| Compound | Space group | System | expt. | Functional | Remark | Highest Γ-point phonon frequency [cm-1] |
|---|---|---|---|---|---|---|
| Pb2LuAsO6 | P4/mmm | - | - | CHGNet 0.3.0 (machine-learned potential) | without LO-TO splitting | 799 |
| BST50 | Fm-3m | -3% uniaxial strain parallel to [111] | - | rigid-ion Morse (force field) | without LO-TO splitting | 837 |
| intermetallic Al2CoCu | P4/mmm | +1.6% uniaxial strain parallel to [110] | - | MACE-MPA-0 (machine-learned potential) | without LO-TO splitting | 347 |
| cadmium lead arsenide CdPbAs2 | P-4m2 | P = 8 GPa | - | DFT-PBE | without LO-TO splitting | 233 |
| HfNbC2 | P4/mmm | - | - | DFT-PBEsol | without LO-TO splitting | 629 |
| lithium zinc cadmium phosphide Li2ZnCdP2 | P-4m2 | - | - | DFT-PBE | without LO-TO splitting | 364 |
| GaAl2P3 | P3m1 | on the lattice of GaAl2As3 | - | DFT-PBE | without LO-TO splitting | 377 |
| Mg2RbAsSe | I-4m2 | biaxial ε∥ = -1%, (001) plane | - | PET-OMAD-S+D3(BJ) (machine-learned potential) | without LO-TO splitting | 333 |
| cesium arsenide | Fm-3m | P = 2 GPa | - | DFT (LDA) | without LO-TO splitting | 106 |
| BeCd3Zn2S6 | P3m1 | - | - | DFT-PBEsol | without LO-TO splitting | 598 |
| intermetallic PdHf2 | Fm-3m | constrained to the PdAl2 lattice | - | rev-vdW-DF2 | without LO-TO splitting | 231 |
| WSSe | P-3m1 | biaxial ε∥ = -1.5%, (0001) plane | WSSe (P3m1): highest zone-centre phonon = 422 cm⁻¹ (film, 1 layer, 10 K, Raman) | PBE+D3(BJ) | without LO-TO splitting | 427 |